DFT results

Task: estimate the LAK result for δ-tungsten mononitride (P-6m2).
Answer: N(E) within ~0.2 eV of EF 0.510 states/eV per atom and mean magnitude of the group velocity on the Fermi surface 7.134 10⁵ m/s

Task: estimate the DFT (LDA) result for NaBaNbBiO6 (F-43m).
Answer: N(E) within ~0.2 eV of EF 0.180 states/eV per atom

Q: What does DFT-PBE give for LiCoAs (P4/nmm)?
A: The N(E) within ~0.2 eV of EF is 0.766 states/eV per atom.

Q: What does rev-vdW-DF2 give for hcp strontium?
A: The N(E) within ~0.2 eV of EF is 1.223 states/eV per atom, the shear modulus (VRH average) is 6.61 GPa, the Hill-averaged Young's modulus is 16.70 GPa, the ΔE vs. FCC is 9.26 meV atom⁻¹, the VRH Poisson's ratio is 0.264 and the vL (polycrystal) is 2.799 km s⁻¹.
When Sr (Fm-3m) is measured, the shear modulus is 6.03 GPa and the Young's modulus is 15.7 GPa. When Sr (fcc, Fm-3m) is measured, the Poisson's ratio is 0.28 (polycrystal, derived from measured elastic moduli). When Sr (α (Cu type, fcc), Fm-3m) is measured, the longitudinal speed of sound is 2780 m/s.

Q: What does WC give for ErAgSn (F-43m)?
A: The N(E) within ~0.2 eV of EF is 6.191 states/eV per atom, the mean magnitude of the group velocity on the Fermi surface is 0.376 10⁵ m/s, the spin polarization near EF is -94.30 % and the largest single-site spin moment (m_max) is 2.496 μB.

Task: estimate the DFT-r2SCAN result for NbMoN2 (P-6m2) (+1% isotropic strain within the (0001) plane).
Answer: N(E) within ~0.2 eV of EF 0.496 states/eV per atom, mean magnitude of the group velocity on the Fermi surface 3.709 10⁵ m/s, elastic strain energy 4.569 meV atom⁻¹ and direction-averaged in-plane stress σip (positive for tension) 6.658 GPa

Q: What does vdW-DF give for Mn3CoNi4 (Cmmm) (+1.6% isotropic strain within the (001) plane)?
A: The N(E) within ~0.2 eV of EF is 0.840 states/eV per atom, the spin polarization near EF is -40.97 % and the largest single-site spin moment (m_max) is 3.418 μB.

Task: estimate the DFT-PBE result for Ir4ZrGa3 (Im-3m).
Answer: N(E) within ~0.2 eV of EF 0.643 states/eV per atom

Task: estimate the DFT-r2SCAN result for Zr4NbN5 (R-3m).
Answer: N(E) within ~0.2 eV of EF 0.366 states/eV per atom

Q: What does DFT-PBEsol give for KLaHfNbO6 (F-43m)?
A: The N(E) within ~0.2 eV of EF is 0.249 states/eV per atom.

Q: What does DFT (LDA) give for rock-salt TaC (Fm-3m)?
A: The N(E) within ~0.2 eV of EF is 0.324 states/eV per atom, the mean magnitude of the group velocity on the Fermi surface is 9.342 10⁵ m/s, the free-carrier plasma energy averaged over all directions is 8.094 eV and the ⟨ρλ⟩ (orientational average) is 7.075 10⁻¹⁶ Ω m².
When it is measured, the plasma energy is 7.9 eV (fit to optical phase data).

Q: What does PBEsol+SOC give for AlMoPt2 (Pmm2)?
A: The N(E) within ~0.2 eV of EF is 0.570 states/eV per atom and the mean magnitude of the group velocity on the Fermi surface is 3.380 10⁵ m/s.